First-principles data

- trirutile MgO6Ta2, substitutional Sb impurity at the Mg site, on 1 of 4 sublattice sites: DFT-PBEsol computed largest energy gap near the Fermi level 1.504 eV, computed ε(lowest unoccupied) − ε(highest occupied) 0.000 eV; vs experimental value: undoped MgO6Ta2 (P42/mnm): band gap 4.28 eV (absorption edge in optical transmission)
- Ca2ScBiO6 (P21/c), Sb substituting for Bi, 1 in 4: HISS computed largest energy gap near the Fermi level 4.572 eV, computed ε(lowest unoccupied) − ε(highest occupied) 4.572 eV
- Cl6TiV (C2/m): HSE03 computed largest energy gap near the Fermi level 1.200 eV, computed ε(lowest unoccupied) − ε(highest occupied) 1.200 eV, largest atomic spin magnetic moment 2.310 μ_B
- ordered Mg0.25Zn0.75S0.875Se0.125 (Cm), neutral missing S atom (site 4 of 7), supercell of 32 atoms: r²SCAN+rVV10 computed largest energy gap near the Fermi level 2.231 eV, computed ε(lowest unoccupied) − ε(highest occupied) 2.231 eV
- ordered GaSe0.75S0.25 (Pmc21), substitutional As impurity at the Se site (site 3 of 3), on 1 of 12 sublattice sites: r²SCAN+D3(BJ) computed largest energy gap near the Fermi level 1.080 eV, computed ε(lowest unoccupied) − ε(highest occupied) 0.000 eV
- ordered Mg0.25Zn0.75O (C2/m): DD-r²SCANH computed largest energy gap near the Fermi level 4.071 eV, computed ε(lowest unoccupied) − ε(highest occupied) 4.071 eV; vs experimental value: Mg0.25Zn0.75O (alloy, wurtzite, P63mc): band gap 3.8 eV (film, 300 K, optical absorption)
- rock-salt NY (Fm-3m), substitutional Ru impurity at the Y site, 6.25% Ru doping: DFT-HSE06 (remark: doubtful: the run may have ended in a false, metastable or unconverged electronic or spin state) computed largest energy gap near the Fermi level 0.705 eV, computed ε(lowest unoccupied) − ε(highest occupied) 0.000 eV; vs experimental value: undoped NY (Fm-3m): band gap 1.5 eV
- Al3B2P5 (R3m), Ga substituting for Al (site 2 of 3), 1 in 9: DFT-HSE06 computed largest energy gap near the Fermi level 1.588 eV, computed ε(lowest unoccupied) − ε(highest occupied) 1.588 eV
- Mg3BN3 (P63/mmc), In substituting for B, 1 in 8: DFT-r2SCAN computed largest energy gap near the Fermi level 1.615 eV, computed ε(lowest unoccupied) − ε(highest occupied) 1.615 eV
- Ag2Cl4Zn (I-4): HISS computed largest energy gap near the Fermi level 4.546 eV, computed ε(lowest unoccupied) − ε(highest occupied) 4.546 eV
- ordered Sn0.5Ge0.5Te (Fdd2), neutral Sn-on-Ge antisite, supercell of 32 atoms: HISS computed largest energy gap near the Fermi level 0.634 eV, computed ε(lowest unoccupied) − ε(highest occupied) 0.634 eV
- cubic HfO7V2 (Pa-3), substitutional La impurity at the Hf site, on 1 of 4 sublattice sites: r²SCAN+D3(BJ)-ATM computed largest energy gap near the Fermi level 3.043 eV, computed ε(lowest unoccupied) − ε(highest occupied) 0.000 eV
- H3ILiN (P21), neutral Ar interstitial defect, supercell of 48 atoms: DD-PBE0 computed largest energy gap near the Fermi level 6.658 eV, computed ε(lowest unoccupied) − ε(highest occupied) 6.658 eV
- K2NiF4-type Ba2O4Zr, substitutional As impurity at the O site (next to 2 Zr), on 1 of 20 sublattice sites: HSEsol (remark: doubtful: the cells may be in different spin or electronic states, so their differences needn't come from the stated change) computed largest energy gap near the Fermi level 1.652 eV, computed ε(lowest unoccupied) − ε(highest occupied) 1.375 eV
- chalcopyrite CdP2Sn (I-42d), substitutional Ta impurity at the Sn site, on 1 of 8 sublattice sites: DFT-HSE06 computed largest energy gap near the Fermi level 0.723 eV, computed ε(lowest unoccupied) − ε(highest occupied) 0.510 eV, total spin moment m_s of the cell 0.999 μ_B, largest atomic spin magnetic moment 0.551 μ_B; vs experimental value: undoped CdP2Sn (I-42d): band gap 1.14 eV
- O5Ta2 (Cmmm), substitutional Se impurity at the O site (site 3 of 3), 3.33% Se doping: mBJ computed largest energy gap near the Fermi level 2.524 eV, computed ε(lowest unoccupied) − ε(highest occupied) 2.524 eV; vs experimental value: undoped O5Ta2 (phase not stated): band gap 4.0 eV (approximate)